DFT results

Measurements on ZnSe (P63mc) find a band gap of 2.87 eV (single crystal, 15 K, optical transmission). 2H-ZnSe was studied in DFT-HSE06, where its theoretical widest DOS gap near the Fermi level EF equals 2.381 eV and its theoretical gap between the highest occupied and lowest unoccupied levels equals 2.381 eV. The neutral V(Mg) defect in tetragonal In3Pd4Mg (space group No. 139) (supercell of 32 atoms) was studied in DFT-HSE06, where its electronic density of states near the Fermi level (within about 0.4 eV) equals 0.302 states/eV per atom.